Simulation summary

We ran PET-OMat-S (machine-learned potential) on a neutral tellurium-on-platinum antisite defect in PdPtTe2 (P-3m1) (36-atom supercell, referenced to the pure elements) and found that its defect formation enthalpy ΔHf is 1.69 eV.
When TiSn3Si4S16 (I-4m2) is calculated with PET-MAD-S 1.6+D3(BJ) (machine-learned potential), the ΔEf is -0.70 eV atom⁻¹.
When a neutral copper interstitial defect in ordered In0.75Ga0.25As0.5Sb0.5 (Pm) (supercell of 32 atoms) is calculated with GGA-PBEsol, the maximum host-atom displacement Δr_max is 0.475 Å.
We ran GGA-PBE on WIrO4(001) (P21/c) (10.4-Å-thick slab) (remark: doubtful) and found that its electronic density of states near the Fermi level (within about 0.2 eV) is 0.264 states/eV per atom.
When ordered Sn0.5Ge0.25Si0.25(11-20) (R3m) (hydrogen-terminated film, 4.3 Å thick) is calculated with GGA-PBE, the electron affinity (EA) is 3.33 eV.
When P substituting for C (next to 6 Ta) in Zr3Ta4C7 (C2/m) (7.14% P) is calculated with GGA-PBEsol, the electronic density of states near the Fermi level (within about 0.4 eV) is 0.294 states/eV per atom.
When Li2O (R-3m) (at a (111) biaxial strain of +1.6%) is calculated with GGA-PBEsol, the calculated width of the largest electronic gap close to EF is 4.773 eV and the calculated E_gap (HOMO-LUMO) is 4.773 eV. In the lab, unstrained Li2O (Fm-3m) shows a band gap of 8.0 eV (single crystal).
We ran PW91 on the neutral tin vacancy in ordered Sn0.2Si0.8C (R3m) (supercell of 40 atoms) (remark: doubtful: the moment doesn't fit the electron count, so bands are partly filled on this k-mesh) and found that its total magnetization of the cell is 1.114 μ_B and its maximum local spin moment is 0.220 μ_B.
When SrAl3Ga (I-4m2) is calculated with GGA-PBE, the cell volume per atom is 22.5 A^3/atom.
We ran GGA-PBEsol on tetragonal TlInTe2(100) (12.6-Å-thick slab) and found that its surface energy is 0.20 J/m^2.
We ran GGA-PBE on a (010) film of Ga2AlP3 (about 12 Å thick ({110} on the underlying cubic axes), with As for the outermost P) and found that its calculated Eg^dir is 1.663 eV.
We ran GGA-PBEsol on RbAgTiO3 (C2/c) and found that its cell volume per atom is 16.1 A^3/atom.
We ran GGA-PBE on CaMg3H8 (Immm) and found that its CBM effective mass is 0.45 m_0.
We ran GGA-PBEsol on ordered K0.5Na0.5MnFeAs2 (Cmm2) and found that its crystal density is 5.294 g/cm3, its average distance from each atom to its closest neighbor is 2.527 Å, its cell parameter a is 5.165 Å, its lattice parameter b is 13.70 Å, its lattice parameter c is 5.171 Å and its average nearest-neighbor distance around K (CN = 20) is 3.575 Å.
We ran GGA-PBE on PbFCl-type BaFI(100) (11.5-Å-thick slab) and found that its electron affinity (EA) is 0.89 eV.
When AuCuSn2(11-20) (P-3m1) (8.5-Å-thick slab) is calculated with PET-OMat-S (machine-learned potential), the surface energy is 0.68 J/m^2.
When YLuO3 (C2/m) is calculated with GGA-PBEsol, the ΔEf is -3.57 eV atom⁻¹.
We ran RPBE on the (110) face of zircon (ZrSiO4) (7.0-Å-thick slab) and found that its electron affinity (EA) is 3.54 eV.
When an antimony dopant on a tellurium site (site 1 of 4) in ordered W0.75Mo0.25SeTe (Cm) (with 12.5% antimony) is calculated with HSE (remark: doubtful), the total magnetization of the cell is 0.004 μ_B and the maximum local spin moment is 0.004 μ_B.
We ran GGA-PBE on a 2D sheet of NbMoS4 (C2/m) (1-layer) (remark: doubtful: it includes the strain energy of another functional's geometry) and found that its ΔEf is -1.01 eV atom⁻¹.
We ran revPBE+D3(BJ) on rock-salt SrS (Fm-3m) and found that its calculated width of the largest electronic gap close to EF is 2.543 eV and its calculated E_gap (HOMO-LUMO) is 2.543 eV. In experiments on it, the band gap is 4.1 eV.
We ran LAK on ordered V2Mo0.5W0.5O8 (C2) and found that its ΔEf is -2.41 eV atom⁻¹.
When IrPtSi2(100) (Pmn21) (3.5-Å-thick slab) is calculated with GGA-PBE, the calculated bandgap is 0.00 eV.
When Pb substituting for Al in NbWAlC (P63mc) (1 in 8) is calculated with MACE-MPA-0 (machine-learned potential), the substitution energy is 1.53 eV.
When Sc substituting for Ti in C54 TiSi2 (Fddd) (1 in 12) is calculated with MACE-MPA-0 (machine-learned potential), the substitution energy is 0.77 eV.
When a europium dopant on a potassium site in KScO2 (R-3m) (1 in every 7 substituted) is calculated with DFT-LDA, the cell parameter a is 3.179 Å, the lattice parameter c is 17.61 Å, the average distance from the dopant site to its 6 nearest neighbors is 2.522 Å and the volume change per atom is -1.263 %.
We ran SevenNet-l3i5 (machine-learned potential) on the neutral scandium vacancy (site 1 of 3) in ordered Sc3Ga0.5Al0.5C (P4/mmm) (30-atom supercell, referenced to the pure elements) and found that its defect formation enthalpy ΔHf is 3.52 eV.
We ran GGA-PBEsol on a beryllium dopant on a gallium site in ordered In0.2Ga0.8As (I-4) (with 25% beryllium) and found that its cell parameter a is 8.880 Å, its lattice parameter c is 5.652 Å, its average distance from the dopant site to its 4 nearest neighbors is 2.250 Å and its volume change per atom is -5.915 %.
We ran RPBE on modified-fluorite RuO2(001) (7.2-Å-thick slab) (remark: doubtful: it includes the strain energy of another functional's geometry) and found that its surface energy is 1.30 J/m^2.
When Ge2BiSbTe5(010) (Cm) (12.1-Å-thick slab) is calculated with GGA-PBEsol, the electron affinity (EA) is 4.09 eV.
When Ga2Te5(100) (I4/m) (3.9-Å-thick slab) is calculated with GGA-PBE, the surface energy is 0.31 J/m^2.
When a 2D sheet of Ge4H (outermost H replaced by F) is calculated with HSE, the VBM depth below vacuum is 7.50 eV.